Calculated properties

With WC, we obtain for tetragonal YZr2N3 in I4/mmm, #139 an atomic volume of 12.6 A^3/atom.
With r2SCAN+SOC, we obtain for kiddcreekite (Cu6SnWS8) an atomic volume of 19.7 A^3/atom.
Calculations on orthorhombic Pt2CuZn in Pmm2, #25 with PBEsol yield an atomic volume of 13.8 A^3/atom.
With HSE06, we obtain for Ti2CuPd5 in I4/mmm (-3.6% biaxial strain in the (001) plane) an atomic volume of 14.1 A^3/atom.
Calculations on tetragonal Rb2CdF2Cl2 in I4/mmm, #139 (at 4.5 gigapascals) with PBEsol yield an atomic volume of 20.9 A^3/atom.
With HSE06, we obtain for ThSi2-type YSi2 (uniaxial strain ε = -1.5% along [100]) an atomic volume of 19.0 A^3/atom. In the lab, unstrained YSi2 (P6/mmm) shows a volume of 17.71 Å³/atom (diffraction).
Calculations on orthorhombic S in Cmme, #67 (at 2 gigapascals) with PET-OMat-S+D3(BJ) (machine-learned potential) (remark: doubtful: it relaxed to a cell whose proportions differ from the given one's by over 8%) yield an atomic volume of 20.6 A^3/atom. In the lab, S (Fddd) at ambient pressure shows a volume of 25.78 Å³/atom (diffraction).
With PBEsol, we obtain for Ba3CdTa2O9 in P-3m1 an atomic volume of 14.3 A^3/atom.
Calculations on monoclinic In4HgSeTe2 in P2/m, #10 with HSEsol yield an atomic volume of 27.1 A^3/atom.
With MACE-MPA-0 (machine-learned potential), we obtain for Cu2CdGeSeTe3 in Cm (+0.75% biaxial strain in the (001) plane) an atomic volume of 28.5 A^3/atom.
With LDA, we obtain for rhombohedral GeAs2S2Te2 in R3m, #160 an atomic volume of 22.6 A^3/atom.
With optB88-vdW, we obtain for orthorhombic La2SeSCl2 in Pmn21, #31 an atomic volume of 24.7 A^3/atom.
With HSE06, we obtain for trigonal Pt2ZnGa2 in P-3m1, #164 an atomic volume of 16.3 A^3/atom.
With GFN1-xTB (tight binding), we obtain for orthorhombic Ga5AlN6 in Cmmm, #65 an atomic volume of 10.9 A^3/atom.
Calculations on Ca2Mg2AsTe2Cl in Imm2 with LDA yield an atomic volume of 26.1 A^3/atom.
Calculations on tetragonal Ti2Cu in I4/mmm, #139 with PBEsol yield an atomic volume of 14.8 A^3/atom.
With LDA, we obtain for orthorhombic ZnCdHg2SeTe3 in Pmm2, #25 an atomic volume of 30.5 A^3/atom.
With PBEsol, we obtain for orthorhombic BaSrCu3O5 in Amm2, #38 (biaxially strained by -1% in the (001) plane) an atomic volume of 13.6 A^3/atom.
Calculations on orthorhombic BiCuO4 in Cmmm, #65 (biaxially strained by -0.5% in the (001) plane) with HSE06 yield an atomic volume of 11.4 A^3/atom.
With PET-OMAD-S (machine-learned potential), we obtain for orthorhombic Ag2Te in Cmcm, #63 an atomic volume of 25.0 A^3/atom. Experiment gives Ag2Te (P21/c) a volume of 22.56 Å³/atom (297 K, diffraction).
With AM05, we obtain for tetragonal MnIr2Al3 in P4/mmm, #123 an atomic volume of 13.0 A^3/atom.
With r2SCAN+rVV10, we obtain for triclinic Hf2Ti2Se5S3 in P1, #1 an atomic volume of 22.7 A^3/atom.
With HSE06, we obtain for rhombohedral CaSnO3 in R-3, #148 an atomic volume of 13.3 A^3/atom. When it is measured, the volume is 13.29 Å³/atom (diffraction).
Calculations on CuSn4 in Ccce (+2% uniaxial strain along [010]) with HSE06 yield an atomic volume of 24.3 A^3/atom.